DFT results

r2SCAN+rVV10 gives KSH in P21/m an atomic volume of 22 Å³/atom.
r²SCAN predicts that Eu2IrIn in Fm-3m has an enthalpy of formation of -0.3 eV per atom.
rev-vdW-DF2 gives LiSbS2 in C2/c a net spin moment of 0.0 μ_B/atom.
r2SCAN+U predicts that MnF4 (manganese tetrafluoride) in I41md has a theoretical density of 3.81 g/cm³ and an E_compound − E_competing phases of -103 meV atom⁻¹.
Experiment gives Ba2MnMoO6 (Fm-3m) a volume of 13.62 Å³/atom (diffraction). GGA-PBE predicts that double perovskite Ba2MnMoO6 in Fm-3m has an atomic volume of 14 Å³/atom.
r²SCAN predicts that KZnCrO3 in R3m has an atomic volume of 12 Å³/atom.
r2SCANh predicts that AlSiCN in P3m1 has a calculated electronic band gap of 4.5 eV.
HSE gives kesterite Cu2ZnSnSe4 in I-4 a net spin moment of 0.0 μ_B/atom.